Computed values

Within anisotropic Eliashberg theory in PBEsol, Ca1 Zn1 (space group Cmcm, No. 63) is found to have a critical temperature within the anisotropic Migdal–Eliashberg formalism of 0.2 K.

Co1 Ge3 La1 (space group I4mm, No. 107) was studied in anisotropic Eliashberg theory in PBEsol, where its critical temperature within the anisotropic Migdal–Eliashberg formalism equals 0.0 K.

HfPd5 (space group P-62m) was studied in anisotropic Eliashberg theory in PBEsol, where its critical temperature within the anisotropic Migdal–Eliashberg formalism equals 0.0 K.

H1 N3 Zr4 (space group Pm-3m, No. 221) was studied in anisotropic Eliashberg theory in PBEsol, where its critical temperature within the anisotropic Migdal–Eliashberg formalism equals 8.2 K.

Within anisotropic Eliashberg theory in PBEsol, LuHfPb (space group P4/nmm) is found to have a critical temperature within the anisotropic Migdal–Eliashberg formalism of 0.0 K.

Within anisotropic Eliashberg theory in PBEsol, Ta7Ga (space group Im-3m) is found to have a critical temperature within the anisotropic Migdal–Eliashberg formalism of 5.4 K.

Within anisotropic Eliashberg theory in PBEsol, Ca1 La1 Si4 (space group I-4m2, No. 119) is found to have a critical temperature within the anisotropic Migdal–Eliashberg formalism of 1.0 K.

Within anisotropic Eliashberg theory in PBEsol, Cd3 Nb1 (space group Pm-3m, No. 221) is found to have a critical temperature within the anisotropic Migdal–Eliashberg formalism of 0.0 K.

Within anisotropic Eliashberg theory in PBEsol, Cu1 Li2 Pb1 (space group F-43m, No. 216) is found to have a critical temperature within the anisotropic Migdal–Eliashberg formalism of 0.0 K.

Ti5Al2C2N (space group R-3m) was studied in anisotropic Eliashberg theory in PBEsol, where its critical temperature within the anisotropic Migdal–Eliashberg formalism equals 0.0 K.

Within anisotropic Eliashberg theory in PBEsol, Ag1 Bi1 Mg1 (space group F-43m, No. 216) is found to have a critical temperature within the anisotropic Migdal–Eliashberg formalism of 0.0 K.

Within anisotropic Eliashberg theory in PBEsol, Mg2Ir3Ge (space group Cmmm) is found to have a critical temperature within the anisotropic Migdal–Eliashberg formalism of 0.0 K.

C4 Mo1 Nb1 Zr2 (space group P-6m2, No. 187) was studied in anisotropic Eliashberg theory in PBEsol, where its critical temperature within the anisotropic Migdal–Eliashberg formalism equals 10.4 K.

Within anisotropic Eliashberg theory in PBEsol, Ca1 N3 Ti2 (space group P-3m1, No. 164) is found to have a critical temperature within the anisotropic Migdal–Eliashberg formalism of 7.5 K.

Within anisotropic Eliashberg theory in PBEsol, LiPdBi (space group F-43m) is found to have a critical temperature within the anisotropic Migdal–Eliashberg formalism of 0.9 K.

Within anisotropic Eliashberg theory in PBEsol, B1 Be1 Zr1 (space group P-6m2, No. 187) is found to have a critical temperature within the anisotropic Migdal–Eliashberg formalism of 0.5 K.

Within anisotropic Eliashberg theory in PBEsol, B6 Th1 (space group Pm-3m, No. 221) is found to have a critical temperature within the anisotropic Migdal–Eliashberg formalism of 0.0 K. Measurements on it find a superconducting temperature of 0.74 K.

Within anisotropic Eliashberg theory in PBEsol, HfSiTe (space group P4/nmm) is found to have a critical temperature within the anisotropic Migdal–Eliashberg formalism of 0.0 K.

Ac1 Mg2 (space group P6_3/mmc, No. 194) was studied in anisotropic Eliashberg theory in PBEsol, where its critical temperature within the anisotropic Migdal–Eliashberg formalism equals 4.1 K.

CuS (space group Cm) was studied in anisotropic Eliashberg theory in PBEsol, where its critical temperature within the anisotropic Migdal–Eliashberg formalism equals 0.0 K. In the lab, CuS (CuS type (hexagonal), P63/mmc) shows a superconducting temperature of 1.62 K.

Zr3Ru (space group P4/mmm) was studied in anisotropic Eliashberg theory in PBEsol, where its critical temperature within the anisotropic Migdal–Eliashberg formalism equals 1.9 K.

CdIn3 (space group Pm-3m) was studied in anisotropic Eliashberg theory in PBEsol, where its critical temperature within the anisotropic Migdal–Eliashberg formalism equals 2.6 K.

Within anisotropic Eliashberg theory in PBEsol, Th1 Y1 (space group P4/mmm, No. 123) is found to have a critical temperature within the anisotropic Migdal–Eliashberg formalism of 2.9 K.

BaSrAu2Sb2 (space group P-6m2) was studied in anisotropic Eliashberg theory in PBEsol, where its critical temperature within the anisotropic Migdal–Eliashberg formalism equals 0.0 K.